DFT results

crystal  space group  case  theory  result  observed
zircon-type ZrSiO4  -  Bi-on-Si substitution, 1 in 8  r2SCAN  substitution energy 9.6 eV  -
CrMn3S6  R-3  Zn-on-Mn substitution (site 2 of 2), 1 in 9  r2SCAN  electronic DOS in a window of about ±0.4 eV centered on the Fermi energy 0.344 states/eV per atom; spin polarization around the Fermi energy 94.11 %; total spin moment per cell 22 Bohr magnetons; largest local magnetic moment (spin contribution) 4.153 Bohr magnetons  -
Cr2Ta2C3  P-1  Zr-on-Ta substitution, 1 in 10  PBEsol  substitution energy -0.5 eV  -
PbFCl-type calcium hydride chloride  -  Y-on-Ca substitution, 1 in 8  r2SCAN  total spin moment per cell 1 Bohr magnetons; largest local magnetic moment (spin contribution) 0.235 Bohr magnetons  -
EuZnSbF  P4/nmm  -  PBEsol  net magnetic moment μ 1.7 μB per atom  -
Sr2Sn(001) slab  Pnma  5.0 Å film  HSE06  electron affinity χ 1.8 eV  -
Ruddlesden–Popper K2SrTa2O7  -  -  M06-SX  computed widest band gap in the vicinity of the Fermi level 4.139 eV; computed occupied-unoccupied gap 4.139 eV  optical gap = 3.8 eV (roughly, at an unstated temperature, by diffuse reflectance, on a powder)
CaSc4Pd5(110) slab  P4/mmm  9.4 Å film  HSE06  E_vac − EF 3.4 eV  -